monoclinic PbY2Te4 in C2/m, no. 12, (001)-oriented surface, 6.8 Å thick layer | HSE06 | IP: 5.87 eV
tetragonal Cu2MgSiSe4 in I-42m, no. 121, (100)-oriented surface, 11.3 Å thick layer | PBEsol | IP: 5.71 eV
monoclinic Hg2CdTe3 in Cc, no. 9, (010)-oriented surface, 20.7 Å thick layer | PBEsol | IP: 4.89 eV
tetragonal ZnBaSe2 in P4_2/m, no. 84, (101)-oriented surface, 12.8 Å thick layer | LDA | IP: 5.20 eV
tetragonal AlSb in P4_2/mnm, no. 136, (110)-oriented surface, 13.3 Å thick layer | HISS+SOC | IP: 5.53 eV; vs experimental value: AlSb (F-43m): ionisation energy = 5.22 eV ((110) face)
monoclinic V2GeO6 in C2/m, no. 12, (100)-oriented surface, 6.9 Å thick layer | HSE06 | IP: 7.58 eV
monoclinic CdAs2 in P2_1/c, no. 14, (001)-oriented surface, 4.1 Å thick layer | PBEsol | IP: 5.16 eV
monoclinic In3YLa2Te6 in C2/m, no. 12, (010)-oriented surface, 6.7 Å thick layer | PBEsol | IP: 3.52 eV